Q: What does SCAN give for Sc4Y2AlGaN8 in Fmmm, orthorhombic?
A: The mh* (harmonic average over directions) is 0.407 m_e.

Q: What does DFT (PBE) give for ZrPbSiO6 in P2?
A: The calculated band gap is 2.04 eV.

Task: estimate the DFT (PBE) result for the W5Mo2(0 0 1) surface in C2/m, monoclinic (15.8 Å film).
Answer: workfunction 3.90 eV

Task: estimate the rev-vdW-DF2 result for a neutral Te(Se) center in NbMoSe2Te2 in P-6m2, hexagonal (24-atom cell).
Answer: average outward movement of the atoms coordinating the defect site 0.106 Å and largest host-atom relaxation distance 0.113 Å

As measured, In0.75Ga0.25P (P63mc) has a band gap of 1.6 eV (nanostructure, 10 K, photoluminescence assigned to band-to-band emission).
Q: What does r²SCAN+D4 give for a neutral V(P) center (site 2 of 4) in ordered In0.75Ga0.25P in P1, triclinic (32-atom cell)?
A: The calculated largest energy gap near the Fermi level is 1.037 eV and the calculated gap between the highest occupied and lowest unoccupied levels is 0.000 eV.

Task: estimate the DFT-LDA result for the Re3N(11-20) surface in P-6m2, hexagonal (8.4 Å film).
Answer: workfunction 5.05 eV

Q: What does AM05 give for the CoFe(0 1 0) surface in P2_1/m, monoclinic (11.8 Å film) (remark: doubtful: it includes the strain energy of another functional's geometry)?
A: The surface energy is 2.87 J m⁻².

Task: estimate the DFT-LDA result for a neutral Sb vacancy in a sheet of SnBiSbS4 (28-atom cell) (remark: doubtful).
Answer: workfunction 5.64 eV